Simulation summary

Calculations on CaRu$_2$Si$_2$ (No. 139) with DFT-r2SCAN yield a volume per atom of 16.8 Å³/atom.
With DFT-r2SCAN, we obtain for TaRuP (No. 62) (spin-unpolarized) an incompressibility of 285 GPa.
With DFT-r2SCAN, we obtain for FeV$_2$O$_6$ (No. 136) a calculated energy band gap of 0.00 eV.
Calculations on NaBaCd$_4$ (No. 186) with DFT-r2SCAN yield a net magnetization of 0.00 μ_B/atom.
With DFT-r2SCAN, we obtain for ScRhAl (No. 62) a volume per atom of 16.9 Å³/atom.
Calculations on Ba$_3$Fe$_2$TeO$_9$ (No. 186) with r2SCAN+U yield a net magnetization of 0.00 μ_B/atom.
Calculations on beryllium carbonate (No. 28) with PBE0 yield a heat of formation of -2.01 eV/atom. Experimentally, BeCO3 (phase not stated) has a formation enthalpy of -245 kcal/mol (298.15 K).
Calculations on Mg$_3$Au (No. 223) with DFT-r2SCAN yield a volume per atom of 19.1 Å³/atom. Measurements on Mg3Au (P-3c1) find a volume of 19.73 Å³/atom (diffraction).
Calculations on Cd$_2$Fe$_3$O$_8$ (No. 5) with DFT-r2SCAN yield a density of 5.82 g/cc, an energy relative to the most stable decomposition products of 8 meV per atom and an E$_{coh}$ of 4.36 eV/atom.
With DFT-r2SCAN, we obtain for sulvanite-type copper niobium sulfide a heat of formation of -0.71 eV/atom.
Calculations on PbBiO$_2$F (No. 6) with DFT-r2SCAN yield a volume per atom of 18.3 Å³/atom.
With DFT-HSE06, we obtain for alpha-GeSe (Pnma) a calculated energy band gap of 0.33 eV. In the lab, it shows a band gap of 1.14 eV (orthorhombic, single crystal).
With DFT-r2SCAN, we obtain for Li$_3$CrS$_2$ (No. 216) a density of 2.40 g/cc and an E$_{coh}$ of 3.49 eV/atom.
With r2SCAN+U+rVV10, we obtain for LiTiCl3 (F222) a net magnetization of 0.00 μ_B/atom.
With r2SCAN+U+rVV10, we obtain for CaMn$_4$O$_8$ (No. 2) a largest site-resolved magnetic moment of 3.28 Bohr magnetons, a saturation magnetic polarisation J$_s$ of 0.00 T and a FM stabilisation energy against the most favourable competing order of -27 meV per magnetic atom.
With DFT-PBE, we obtain for CsNi$_2$PdS$_4$ (No. 65) a largest site-resolved magnetic moment of 0.34 Bohr magnetons, a saturation magnetic polarisation J$_s$ of 0.06 T and a FM stabilisation energy against the most favourable competing order of 3 meV per magnetic atom.
Calculations on WRe$_2$ (No. 194) (spin-unpolarized) with DFT-r2SCAN yield a heat of formation of 0.19 eV/atom.
Calculations on SrAu$_2$O$_4$ (No. 88) with DFT-r2SCAN yield a net magnetization of 0.00 μ_B/atom.
Calculations on anhydrous magnesium sulfate (No. 82) with DFT-HSE06 yield a calculated energy band gap of 7.40 eV.
With DFT-r2SCAN, we obtain for Ta$_3$RuC$_3$ (No. 123) a heat of formation of -0.62 eV/atom.
With DFT-PBE, we obtain for YRhTe (No. 216) a volume per atom of 23.2 Å³/atom.
With DFT-r2SCAN, we obtain for Y$_3$NiPd$_2$Al$_3$ (No. 189) a G of 39 GPa and a Young's modulus of 103 GPa.
With DFT-r2SCAN, we obtain for RuReO$_6$ (No. 148) a largest site-resolved magnetic moment of 0.99 Bohr magnetons, a saturation magnetic polarisation J$_s$ of 0.00 T, an absolute value of the spin polarization at E$_F$ of 0.0 % and a FM stabilisation energy against the most favourable competing order of -131.6 meV per magnetic atom.
Calculations on WTcCl$_7$ (No. 12) with r2SCAN+U+rVV10 yield a density of 4.03 g/cc and an energy relative to the most stable decomposition products of 3 meV per atom.
Calculations on CaY$_2$Te$_2$S$_2$ (No. 166) with DFT-PBE yield a calculated energy band gap of 0.64 eV.
Calculations on lead selenohypodiphosphate (No. 163) with r2SCAN+rVV10 yield a heat of formation of -0.35 eV/atom.
Calculations on U$_2$Sb (No. 62) with DFT-r2SCAN yield a largest site-resolved magnetic moment of 1.87 Bohr magnetons, a saturation magnetic polarisation J$_s$ of 0.43 T, an absolute value of the spin polarization at E$_F$ of 54 % and a FM stabilisation energy against the most favourable competing order of 14 meV per magnetic atom.
Calculations on MnFePd$_3$ (No. 141) with DFT-r2SCAN yield a largest site-resolved magnetic moment of 4.05 Bohr magnetons, a saturation magnetic polarisation J$_s$ of 0.00 T, an absolute value of the spin polarization at E$_F$ of 0.0 % and a FM stabilisation energy against the most favourable competing order of -91.6 meV per magnetic atom.
With DFT-PBE, we obtain for MgRh$_6$As$_4$ (No. 187) a heat of formation of -0.52 eV/atom.
Calculations on TaH2 (Fm-3m) with DFT-r2SCAN yield a heat of formation of -0.11 eV/atom.
Calculations on BaCaRhH$_5$ (No. 44) with DFT-r2SCAN yield a volume per atom of 14.1 Å³/atom.
With HSEsol, we obtain for K$_2$Li$_2$TiS$_4$ (No. 68) a heat of formation of -1.51 eV/atom.